Simulation summary

compound	symmetry	case	method	remark	result	experiment
CoV	Pm-3m	-	MACE-MPA-0 (machine-learned potential)	-	enthalpy of formation 0.0 eV atom⁻¹	-
Li2CuSn	F-43m	-	r²SCAN	without LO-TO splitting	highest phonon wavenumber at q = 0 (without LO–TO splitting) 382 1/cm	-
B2PSb	R3m	[11-20] axis strained by +2%, remaining dimensions unchanged	SevenNet-l3i5+D3(BJ) (machine-learned potential)	-	elastic strain energy 3.588 meV atom⁻¹; σ (uniaxial, tension positive) 3.962 GPa	-
ThO2	Fm-3m	-0.75% uniaxial strain along [111]	r²SCAN	without LO-TO splitting	highest phonon wavenumber at q = 0 (without LO–TO splitting) 455 1/cm	ThO2 (Fm-3m): highest zone-centre phonon = 466 cm⁻¹ (by Raman spectroscopy, on a single crystal)